DFT results

PBE run on orthorhombic RuAsP (Pmn21), -0.75% uniaxial deformation along [001] (remark: without LO-TO splitting) finished: highest-frequency Γ mode without LO–TO splitting = 442 cm^-1
PBEsol run on Ge2Si (I-4m2), +2% biaxial strain in the (001) plane finished: energy difference ΔE with respect to the unstrained lattice = 7.175 meV/atom, mean in-plane stress σ_∥ (positive = tensile) = 2.601 GPa
PBE run on tetragonal diplatinum silicide finished: lattice constant a = 3.973 Å, c-axis length = 6.034 Å, density ρ = 14.59 g/cm^3, average nearest-neighbour interatomic distance = 2.494 Å; vs expt.: a = 3.93, c = 5.92 Å (ZrH2 type), density = 16.268 g/cm³ (X-ray)
PBE run on orthorhombic TiSiO4 (titanium orthosilicate) (Cmmm), -0.8% biaxial strain parallel to (001) finished: lowest q = 0 optical phonon frequency ν_opt (minus sign if imaginary) = 69.79 cm^-1
PBE run on CuPt-ordered InGaAs2 (R3m), +0.8% biaxial strain in the (0001) plane finished: lattice constant a = 4.257 Å, c-axis length = 20.66 Å, density ρ = 5.138 g/cm^3, average nearest-neighbour interatomic distance = 2.546 Å, shortest As–neighbor distance in the first coordination shell = 2.487 Å, maximum first-shell bond length around arsenic = 2.678 Å
r2SCAN+rVV10 run on cubic Ag3Fe (Pm-3m) (remark: not the ground state) finished: net magnetic moment μ = 0.78 μB/atom
PBEsol run on trigonal Zn2SeTe (P3m1), pressurized to 6 GPa finished: lowest q = 0 optical phonon frequency ν_opt (minus sign if imaginary) = 35.70 cm^-1
PBE run on θ-TaN (P-6m2) finished: atomic volume = 10.8 Å^3/atom; vs expt.: volume = 10.78 Å³/atom (diffraction)
HSE06@PBE run on PbAl2ZrO6 (P4/mmm) finished: calculated direct gap E_g,dir = 4.077 eV
PET-OMat-S (machine-learned potential) run on rhombohedral CrTiC2 (R-3m), +1.5% biaxial strain parallel to (0001) finished: energy difference ΔE with respect to the unstrained lattice = 5.795 meV/atom, mean in-plane stress σ_∥ (positive = tensile) = 6.500 GPa
PBE run on monoclinic Ru3PbO8 (C2/m), -3% uniaxial deformation along [001] finished: average DOS within approximately ±0.4 eV of the Fermi level = 0.586 states/eV per atom, energy difference ΔE with respect to the unstrained lattice = 3.031 meV/atom, stress along the uniaxial loading direction (positive for tension) = -2.724 GPa
PBE+D3 run on cubic aluminium arsenide finished: static dielectric constant κ = 11.4; vs expt.: static permittivity = 10.06 (zincblende)
PET-MAD-S 1.6 (machine-learned potential) run on Al2Ti5C3 MAX phase, -1.5% biaxial strain parallel to (0001) finished: atomic volume = 12.9 Å^3/atom
PBEsol run on orthorhombic Ti3NbSi4 (Pmmm), +1.5% biaxial strain parallel to (001) finished: average DOS within approximately ±0.2 eV of the Fermi level = 0.616 states/eV per atom, energy difference ΔE with respect to the unstrained lattice = 3.067 meV/atom, mean in-plane stress σ_∥ (positive = tensile) = 2.312 GPa
r²SCAN run on Hf2ZrNbO8 (P-4m2), +1.5% uniaxial strain along [110] finished: atomic volume = 11.0 Å^3/atom
PBE run on hexagonal ReSeS (rhenium selenide sulfide) (P-6m2) (remark: doubtful: it includes the strain energy of another functional's geometry) finished: enthalpy of formation = -0.16 eV atom⁻¹
LDA run on rocksalt caesium chloride, pressurized to 3 GPa finished: atomic volume = 34.0 Å^3/atom; vs expt.: CsCl (Fm-3m) at ambient pressure: volume = 43.24 Å³/atom (diffraction)
PBE0@PBE run on Ba2CaTeO6 (Fm-3m), at 6 GPa finished: calculated direct gap E_g,dir = 6.274 eV
PBEsol run on cubic WO3 (tungstic oxide) (Pm-3m), +0.75% biaxial strain parallel to (110) finished: energy difference ΔE with respect to the unstrained lattice = 2.031 meV/atom, mean in-plane stress σ_∥ (positive = tensile) = 3.285 GPa
rSCAN run on cubic Ni2CoW (F-43m) finished: average DOS within approximately ±0.2 eV of the Fermi level = 1.078 states/eV per atom, mean carrier speed at the Fermi energy = 2.121 10⁵ m/s
PBEsol run on Ba2SrZr3O9 (P4/mmm) finished: calculated direct gap E_g,dir = 3.403 eV
PBEsol run on orthorhombic BiCdS2Cl (Pnma), -3% biaxial strain parallel to (100) finished: maximum first-shell bond length around chlorine = 2.638 Å, ε_⊥ (normal to the (100) plane) = 3.871 %
optB88-vdW run on orthorhombic NiPtCoW (Pmmm) finished: average DOS within approximately ±0.2 eV of the Fermi level = 1.308 states/eV per atom
LDA run on orthorhombic TiSi (titanium monosilicide) (Cmmm), +1.5% biaxial strain parallel to (001) finished: atomic volume = 14.0 Å^3/atom
PBE run on tetragonal PbHfSi2O8 (I-4m2) finished: density ρ = 6.835 g/cm^3, average nearest-neighbour interatomic distance = 1.737 Å, lattice constant a = 6.733 Å, c-axis length = 6.107 Å, average distance from the Pb site to its 8 nearest neighbors = 2.288 Å
PET-OMat-S (machine-learned potential) run on Co3NiSi8 (I4/mmm), -2% biaxial strain in the (001) plane finished: energy difference ΔE with respect to the unstrained lattice = 6.393 meV/atom, mean in-plane stress σ_∥ (positive = tensile) = -3.929 GPa
MACE-MPA-0 (machine-learned potential) run on tetragonal RuTiSr2O6 (P4/mcc) finished: atomic volume = 12.4 Å^3/atom
PBE run on monoclinic Sn2CuAg5 (Pm), -2.4% uniaxial deformation along [001] finished: atomic volume = 18.5 Å^3/atom
rigid-ion Morse (force field) run on monoclinic Ti3SrBa2O9 (Cm) (remark: doubtful) finished: atomic volume = 12.6 Å^3/atom
rVV10 run on SnPbSeTe (Pm) finished: average distance from the Pb site to its 3 nearest neighbors = 3.133 Å
PBE+D3(BJ) run on trigonal Al2Ga5InSe8 (P3m1), -3% biaxial strain parallel to (0001) finished: atomic volume = 24.1 Å^3/atom
RPBE run on tetragonal Ni9PtFe2 (P4/mmm) (remark: doubtful: it includes the strain energy of another functional's geometry) finished: enthalpy of formation = -0.05 eV atom⁻¹